Computed values

When Hg4PoS3 (No. 215) is calculated with r²SCAN+rVV10, the formation enthalpy is -0.11 eV per atom.
When SrBi2NiSe5 (C2/m) is calculated with r²SCAN, the largest local moment is 1.46 μB, the saturation magnetization is 0.00 T and the FM stabilisation energy against the most favourable competing order is -16 meV per magnetic atom.
When C40 CrSi2 is calculated with r²SCAN, the B_0 is 216 GPa. When it is measured, the bulk modulus is 172 GPa (single crystal).
When Al2O2(CO3) (Pca21) is calculated with r²SCAN+rVV10, the atomic volume is 10.2 A^3/atom.